Simulation summary

Calculations on HgMnPb₂O₄ [P4/mmm] (2.5 GPa) with PBE yield an average volume per atom of 16.7 Å3/atom.
Calculations on GaInAs₂ [R3̄m] (-0.8% equibiaxial strain in (0001)) with PET-OMat-S (machine-learned potential) yield an average volume per atom of 21.5 Å3/atom.
Calculations on B1 ScN (+1% equibiaxial strain in (001)) with PBE yield an average volume per atom of 11.7 Å3/atom. In the lab, unstrained ScN (Fm-3m) shows a volume of 11.46 Å³/atom (diffraction).
Calculations on PbNbCa₂O₆ [P4/mmm] with vdW-DF-C09 yield an average volume per atom of 14.4 Å3/atom.
With AM05, we obtain for CaMnSSe [R3m] (remark: not the ground state) an average volume per atom of 20.7 Å3/atom.
Calculations on AlGaP₂ [P3m1] (ε_[112̄0] = -1%, uniaxial) with PET-OMat-S+D3(BJ) (machine-learned potential) yield an average volume per atom of 20.1 Å3/atom.
With LDA, we obtain for CSi5 [P3m1] an average volume per atom of 16.1 Å3/atom.
With LDA, we obtain for Ga₂B₂N₃As [P6̄m2] an average volume per atom of 13.5 Å3/atom.
Calculations on Ga₂Sb₂SeTe₅ [Cm] with PBE+D3(BJ) yield an average volume per atom of 27.9 Å3/atom.
Calculations on 3R-TaS₂ with LDA yield an average volume per atom of 18.2 Å3/atom. Experimentally, TaS2 (Fmm2) has a volume of 35.06 Å³/atom (diffraction).
Calculations on TaZrSe4 [P2/m] with r²SCAN+D3(BJ) yield an average volume per atom of 23.5 Å3/atom.
With LDA, we obtain for GeSi₂N₄ [P2₁/m] an average volume per atom of 10.9 Å3/atom.
With LDA, we obtain for W₃TaS₈ [Cm] (-2% equibiaxial strain in (100)) an average volume per atom of 16.4 Å3/atom.
With PBE+D3(BJ), we obtain for Hf4ZrS2Se8 [P3m1] an average volume per atom of 23.7 Å3/atom.
Calculations on SnGe₂Si₃N₈ [Pm] with PBEsol yield an average volume per atom of 12.0 Å3/atom.
With PET-OMat-S+D3(BJ) (machine-learned potential), we obtain for SnSiC₂ [P6₃mc] an average volume per atom of 13.1 Å3/atom.